Calculated properties

r2SCAN+rVV10 gives tetragonal ordered Cd0.5Hg0.5I2 (No. 115) a calculated minimum direct energy gap of 1.799 eV. HSE06 predicts that SrAl2ZrO6 (R32) (at 12 GPa) has a calculated minimum direct energy gap of 5.142 eV. mBJ predicts that rhombohedral Ga1 In1 O3 (No. 148) has a calculated minimum direct energy gap of 3.868 eV. In experiments on Ga1 In1 O3 (β-Ga2O3 type, C2/m), the band gap is 3.3 eV (approximate). GW (G₀W₀@PBEsol) gives γ-CuI (F-43m) a calculated minimum direct energy gap of 1.907 eV. Experimentally, it has a band gap of 2.95 eV. rSCAN gives a 2D form of As1 Cl1 Te1 a calculated minimum direct energy gap of 2.151 eV. r2SCAN predicts that B1 LiCl (-2% biaxial strain in the (001) plane) has a calculated minimum direct energy gap of 7.579 eV. In the lab, unstrained LiCl (NaCl structure, Fm-3m) shows a band gap of 9.5 eV (approximate value). PBE+D3(BJ) gives trigonal ordered In0.25Ga0.75S (No. 156) a calculated minimum direct energy gap of 1.268 eV. r2SCAN0 predicts that wurtzite CdTe (No. 186) has a calculated minimum direct energy gap of 2.433 eV. Measurements on CdTe (P63mc) find a band gap of 1.47 eV (film, UV-Vis absorption). HSE06@PBE gives hexagonal ordered InSe0.5S0.5 (No. 187) a calculated minimum direct energy gap of 1.165 eV. HSE06 predicts that monoclinic ordered Ta0.25Nb0.75N (No. 5) has a calculated minimum direct energy gap of 1.167 eV. PBE0@PBE gives wurtzite ZnSe a calculated minimum direct energy gap of 2.886 eV. In the lab, ZnSe (P63mc) shows a band gap of 2.8 eV (wurtzite, 300 K, direct). HSE06 predicts that monoclinic Al1 O8 Sc1 Ta2 (No. 3) (+3% uniaxial strain along [001]) has a calculated minimum direct energy gap of 5.249 eV. HSE06@PBE predicts that Sr3CaHF7 (Amm2) has a calculated minimum direct energy gap of 6.446 eV. rSCAN predicts that Cs2SiCl2F4 (I4/mmm) (+0.5% biaxial strain in the (110) plane) has a calculated minimum direct energy gap of 6.069 eV. PBE predicts that orthorhombic N2 O3 Zr3 (No. 63) (-1.2% biaxial strain in the (001) plane) has a calculated minimum direct energy gap of 2.892 eV. HSE06@PBE gives monoclinic ordered AlSe0.5S0.5 (No. 11) a calculated minimum direct energy gap of 2.419 eV. PBE0@PBE predicts that Mg6CdZnO8 (C2/m) (+2.25% uniaxial strain along [100]) has a calculated minimum direct energy gap of 4.719 eV. PBE predicts that CaMg2Sb2 (P-3m1) (+1% uniaxial strain along [11-20], other dimensions held) has a calculated minimum direct energy gap of 1.303 eV. PBE0@PBE predicts that monoclinic Hf1 O8 Sn3 (No. 10) (+1.2% biaxial strain in the (001) plane) has a calculated minimum direct energy gap of 3.985 eV. HSE06@PBE predicts that monoclinic Hf1 N4 Si2 (No. 9) (at 2 GPa) has a calculated minimum direct energy gap of 3.359 eV. LAK gives cubic Hf1 La1 Na1 O6 Sn1 (No. 216) a calculated minimum direct energy gap of 3.865 eV. rSCAN predicts that tetragonal Ga1 O4 P1 (No. 82) has a calculated minimum direct energy gap of 5.744 eV. When Ga1 O4 P1 (P3121) is measured, the band gap is 7.1 eV. HSE06@PBE predicts that artroeite (H2PbAlO2F3) (-2.4% biaxial strain in the (001) plane) has a calculated minimum direct energy gap of 5.929 eV. PBE+D3(BJ) gives trigonal ordered In0.5Ga0.5P (No. 156) a calculated minimum direct energy gap of 0.574 eV. Experimentally, In0.5Ga0.5P (alloy, F-43m) has a band gap of 1.85 eV (direct).